First-principles data

Formula, Symmetry, Case, Theory, Result, expt.
marcasite-type ruthenium diphosphide, -, -, OFR2, average volume per atom 14.5 Å3/atom, volume 14.42 Å³/atom (diffraction)
chalcopyrite AGSe, -, "I at the Se position, site fraction 1/16", PBEsol, energy of substitution 1.07 eV, -
zinc molybdate (ZnMoO₄), P2/c, "(001) surface plane, 7.3-Å-thick slab", MACE-MPA-0 (machine-learned potential), surface formation energy 0.68 J/m², -
lithium scandium tetrafluoride (LiScF₄), I4₁/a, "(001) surface plane, 5.0-Å-thick slab", r²SCAN, electron affinity (EA) 2.21 eV, -
Ni₄La₂P₃, I4̄m2, "(100) surface plane, 3.9-Å-thick slab", PBEsol+DMFT, calculated VBM–CBM gap 0.00 eV, -
Sn₂CaTe₃, P3̄m1, "(112̄0) surface plane, 11.1-Å-thick slab", HISS, electron affinity (EA) 3.70 eV, -
Pb₃Zn₅Si₄, P4̄3m, -, WC, average DOS within approximately ±0.4 eV of the Fermi level 0.361 states/eV per atom, -
beta-uranium disilicide, -, "(112̄0) surface plane, 6.0-Å-thick slab", PBEsol, average nearest-neighbor distance 2.508 Å; film thickness t from the outermost nuclear positions 4.134 Å; shortest nearest-neighbor distance 2.313 Å, -
Sn₂Si₃, I4̄m2, "neutral Sn-on-Si antisite defect (site 2 of 3), supercell of 30 atoms", HISS, calculated widest band gap in the vicinity of the Fermi level 0.794 eV; calculated energy gap between occupied and unoccupied states 0.794 eV, -
CsCuZrSe3, Cmcm, -, HSE06, calculated widest band gap in the vicinity of the Fermi level 1.034 eV; calculated energy gap between occupied and unoccupied states 1.034 eV, -
BiCuTlCl₆, C2, "(100) surface plane, 3.5-Å-thick slab", PBEsol, surface formation energy 0.17 J/m², -
GaAu₂Mn, Fm3̄m, "(110) surface plane, 6.7-Å-thick slab", PBEsol+DMFT, max. long-lived d moment (PM state) 3.973 μB; largest instantaneous d-shell magnetic moment 4.042 μB, -